formula  symmetry  theory  remark  result  measured
NaCrVF6  P42nm  r2SCAN  -  maximum magnetic moment on an individual atom 2.44 Bohr magnetons; magnetic polarization J 0.00 T; energy of the lowest non-ferromagnetic order relative to the ferromagnetic state -3 meV per magnetic atom  -
CsRuO2  I-42d  r2SCAN  -  maximum magnetic moment on an individual atom 1.35 Bohr magnetons; magnetic polarization J 0.00 T; abs(P(E_F)) 0.0 %; energy of the lowest non-ferromagnetic order relative to the ferromagnetic state -115 meV per magnetic atom  -
YMoF6  No. 225  r2SCAN  -  maximum magnetic moment on an individual atom 1.72 Bohr magnetons; magnetic polarization J 0.00 T; energy of the lowest non-ferromagnetic order relative to the ferromagnetic state -3 meV per magnetic atom  -
CeYAl2O6  No. 26  PBE  -  maximum magnetic moment on an individual atom 0.92 Bohr magnetons; magnetic polarization J 0.11 T; energy of the lowest non-ferromagnetic order relative to the ferromagnetic state 0.0 meV per magnetic atom  -
EuCN2  No. 62  r2SCAN  -  maximum magnetic moment on an individual atom 6.74 Bohr magnetons; magnetic polarization J 1.27 T; energy of the lowest non-ferromagnetic order relative to the ferromagnetic state 5 meV per magnetic atom  -
Fe2NiB  No. 62  PBE  -  maximum magnetic moment on an individual atom 1.99 Bohr magnetons; magnetic polarization J 1.29 T; abs(P(E_F)) 36 %; energy of the lowest non-ferromagnetic order relative to the ferromagnetic state 61 meV per magnetic atom  -
MgCrN2  No. 122  PBE  -  maximum magnetic moment on an individual atom 1.52 Bohr magnetons; magnetic polarization J 0.47 T; abs(P(E_F)) 66 %; energy of the lowest non-ferromagnetic order relative to the ferromagnetic state 15 meV per magnetic atom  -
Gd12Ru2Cu3Ag2  No. 44  r2SCAN  the magnetic order is undecided  maximum magnetic moment on an individual atom 7.22 Bohr magnetons; magnetic polarization J 2.18 T; abs(P(E_F)) 10 %; energy of the lowest non-ferromagnetic order relative to the ferromagnetic state 1 meV per magnetic atom  -
Cu2O(SO4)  No. 2  r2SCAN+rVV10  -  maximum magnetic moment on an individual atom 0.66 Bohr magnetons; magnetic polarization J 0.00 T; energy of the lowest non-ferromagnetic order relative to the ferromagnetic state -13 meV per magnetic atom  Cu2O(SO4) (monoclinic dolerophanite, C2/m): ordered moment = 0.86 μB (for Cu, 1.5 K, neutron powder diffraction); CuS0.5O2.5 (alloy, C2/m): saturation moment per atom = 0.0575 μB (along b, 1.5 K, neutron diffraction)
ThMnB4  Pbam  r2SCAN  -  maximum magnetic moment on an individual atom 2.67 Bohr magnetons; magnetic polarization J 0.00 T; abs(P(E_F)) 0.0 %; energy of the lowest non-ferromagnetic order relative to the ferromagnetic state -26.3 meV per magnetic atom  -
LiEu3N2  No. 187  r2SCAN  -  maximum magnetic moment on an individual atom 6.53 Bohr magnetons; magnetic polarization J 1.80 T; abs(P(E_F)) 89 %; energy of the lowest non-ferromagnetic order relative to the ferromagnetic state 12 meV per magnetic atom  -
Mn2BC2  No. 139  r2SCAN  -  maximum magnetic moment on an individual atom 3.33 Bohr magnetons; magnetic polarization J 0.00 T; abs(P(E_F)) 0.0 %; energy of the lowest non-ferromagnetic order relative to the ferromagnetic state -204.5 meV per magnetic atom  -